According to DFT (PBE), a (10-10) film of GaSb (about 11 Å thick, with P for the outermost Sb) has an E_vac − E_VBM of 4.90 eV.
According to HSE06@PBE, the (11-20) face of HfSiC2 (space group P63mc, No. 186) (6.7-Å-thick slab) has an electron affinity of 2.40 eV.
At the DFT (PBE) level, Cu2InGaO4 (space group P-3m1, No. 164) (remark: doubtful) shows a mean high-frequency relative permittivity of 5.638.
Measurements on Mg0.25Zn0.75O (alloy, wurtzite, P63mc) find a band gap of 3.8 eV (film, 300 K, optical absorption). At the DFT (PBEsol) level, the neutral V_{Zn} defect (site 1 of 3) in MgZn3O4 (space group P3m1, No. 156) (supercell size: 32 atoms) (remark: doubtful: the moment doesn't fit the electron count, so bands are partly filled on this k-mesh) shows a calculated width of the largest electronic gap close to E_F of 1.274 eV and a calculated electronic gap between occupied and empty levels of 0.000 eV.
As measured, AlN (P63mc) has a formation enthalpy of -78.47 kcal/mol, or -1.701 eV/atom (hexagonal). According to DFT-LDA, w-aluminum nitride (remark: doubtful: it includes the strain energy of another functional's geometry) has an E_form of -1.78 eV per atom.
According to HSE06@PBE, HfSeS (space group P3m1, No. 156) has a calculated energy gap of 1.39 eV.
According to PET-MAD-S 1.6 (machine-learned potential), the (0 0 1) face of RuNi2Si6 (space group Immm, No. 71) (17.4-Å-thick slab) has a surface energy σ of 1.69 J/m².
According to DFT (PBE), MnCoPd2 (space group Pmmm, No. 47) has a near-Fermi-level density of states (DOS, window half-width ≈ 0.2 eV) of 0.838 states/eV per atom, a ⟨v_F⟩ of 3.041 10⁵ m/s, a spin polarisation of the electronic states near the Fermi level of -63.87 %, a VRH shear modulus G of 68.59 GPa, an E_Hill of 179.2 GPa and a maximum local spin moment of 3.729 μB.